Ba2SmPaO6 (Fm-3m): calculated and measured properties

Lattice constant a: calculated: DFT-PBEsol 8.824 Å | experiment: 8.792 Å (X-ray powder camera)